How well do first-principles methods describe C18H12N2S2 (C2)?

### Volume
| source | value | notes |
|---|---|---|
| rVV10 | 10.71 Å³/atom | calculated |
| r2SCAN+D3(BJ) | 10.7 Å³/atom | calculated |
| MACE-MPA-0+D3(BJ) (machine-learned potential) | 10.76 Å³/atom | calculated |
| r2SCAN+rVV10 | 10.71 Å³/atom | calculated |
| lab | 11.02 Å³/atom | 100 K, diffraction |